Formula & Space group & Case & Functional & Remark & Result & experiment \\
\hline
Co (001) & #225 & 8.8 Å film & DFT-PBE & - & total magnetic moment per atom 1.76 μ_B/atom & - \\
Sn$_4$S$_7$Te & #160 & neutral sulfur-on-tin antisite (next to 5 S and 1 Te), 24-atom cell, from the pure elements & DFT-PBEsol & doubtful & formation energy 2.31 eV & - \\
hcp Ru (0001) & #194 & 8.6 Å film & r²SCAN+rVV10 & - & surface energy per unit area 3.22 J/m^2 & - \\
CuBiSCl$_2$ & #63 & neutral bismuth-on-sulfur antisite, 30-atom cell, from the pure elements & MACE-MPA-0 (machine-learned potential) & doubtful: it includes the strain energy of another functional's geometry & formation energy 2.33 eV & - \\
B3 AlAs (110) & - & 10.1 Å film & RPBE & - & calculated band gap 0.86 eV & bulk AlAs (F-43m): band gap 2.16 eV \\
Ca3BN3 & P4/mmm & (110) surface, 10.1 Å film & DFT-PBE & - & electron affinity χ 2.03 eV & - \\
In2SeS & P-3m1 & - & PBE+D3(BJ)-ATM & without LO-TO splitting & highest optical phonon frequency at Γ 271 cm-1 & - \\
Sn$_2$GeSiO$_8$ & #35 & - & DFT-PBE & - & lattice parameter a 6.486 angstrom; lattice parameter b 6.502 angstrom; c-axis lattice parameter 6.067 angstrom & - \\
ZrTi$_3$Si$_4$ & #6 & aluminum-on-silicon substitution (site 1 of 4), 12.5% Al & DFT (LDA) & - & near-Fermi-level density of states (DOS, window half-width ≈ 0.4 eV) 0.423 states/eV per atom & - \\
Ca & - & film, in (110) orientation,, about 14 Å thick, with Mg for the outermost Ca & PBE+D3 & doubtful: the cell isn't fully relaxed & work function Φ 3.36 eV & - \\
CoNiGe2 & Pmc21 & (010) surface, 11.9 Å film & PET-MAD-S 1.6 (machine-learned potential) & - & surface energy per unit area 2.10 J/m^2 & - \\
Ga$_6$Te$_3$Se$_2$S & - & 2D form & PBE+D3(BJ) & doubtful & E$_{vac}$ − E$_{VBM}$ 5.35 eV & - \\
BiSb$_3$Se$_2$Te$_4$ & #6 & 2D form, 1 layer & PBE+D3(BJ) & - & ΔE$_f$ -0.13 eV per atom & - \\
PtS$_2$ & #164 & 2D form, 1 layer & optB88-vdW & - & hole conductivity effective mass (directional harmonic mean) 1.842 m_0 & - \\
Ba$_3$AlAs$_3$ & #64 & neutral arsenic-on-aluminum antisite, 28-atom cell, from the pure elements & DFT-PBE & - & formation energy 1.65 eV & - \\
Ag2LiCl2Br & P3m1 & (11-20) surface, 5.8 Å film & PBE+D3 & - & calculated band gap 2.12 eV & - \\
zinc-blende SiGe & - & - & DFT-PBE & - & bulk modulus K 74 GPa & - \\
BaCuInH$_6$ (110) & #216 & 8.1 Å film & DFT-PBE & - & work function Φ 3.74 eV & - \\
SnGe$_2$S$_3$ (11-20) & #156 & 3.8 Å film & DFT-PBE & - & E$_{vac}$ − E$_{VBM}$ 4.88 eV & - \\
PbCdSe$_2$ (11-20) & #166 & 6.2 Å film & DFT-PBEsol & - & E$_{vac}$ − E$_{VBM}$ 4.65 eV & - \\
Fe2TeSe3 & Pm & - & DFT (LDA) & - & mean atomic volume 16.9 Å³/atom & - \\
GaAl$_4$P$_3$As$_2$ & #8 & - & DFT-PBEsol & - & lattice parameter a 6.799 angstrom; lattice parameter b 3.925 angstrom; c-axis lattice parameter 16.18 angstrom & - \\
Fe$_4$Co (110) & #87 & 4.5 Å film & DFT-PBE & - & average nearest-neighbor distance 2.422 angstrom; height difference between the highest and lowest nuclei in the film 3.465 angstrom; min. internuclear distance 2.399 angstrom & - \\
body-centered cubic Au (001) & - & 5.0 Å film & DFT-r2SCAN & doubtful: it includes the strain energy of another functional's geometry & surface energy per unit area 1.23 J/m^2 & Au (fcc, Fm-3m): mean surface energy 1.4 J/m² \\
Nb6AlIn & Pm-3 & neutral Al vacancy, 32-atom cell & revPBE & - & near-Fermi-level density of states (DOS, window half-width ≈ 0.4 eV) 1.246 states/eV per atom & - \\
SiSn & #160 & - & SCAN & - & calculated largest E$_g$ near the Fermi energy 0.596 eV; calculated electronic gap between occupied and empty levels 0.596 eV & - \\
CdPd7Si4 & Cm & far pair & DFT-PBE & doubtful: the cells may differ in a second way, such as a distortion that only some of them made, so their differences needn't come from the stated change & near-Fermi-level density of states (DOS, window half-width ≈ 0.4 eV) 0.315 states/eV per atom & - \\
In$_2$PAs (11-20) & #156 & 6.3 Å film & DFT-PBEsol & - & electron affinity χ 4.28 eV & - \\
RbCu$_4$S$_3$ & #123 & neutral copper self-interstitial, 32-atom cell & DFT-PBEsol & - & largest displacement of a host atom 0.341 angstrom & - \\
LaHg$_2$ (11-20) & #191 & 12.5 Å film & DFT-PBEsol & - & surface energy per unit area 1.00 J/m^2 & - \\
Al$_2$AsP & #156 & - & HSE06@PBE & - & calculated largest E$_g$ near the Fermi energy 1.907 eV; calculated electronic gap between occupied and empty levels 1.907 eV & - \\
HfTiO$_4$ & - & film, in (001) orientation,, about 7 Å thick (on the ordered crystal's own axes), with Se for the outermost O & DFT-HSE06 & - & electron affinity χ 4.32 eV & - \\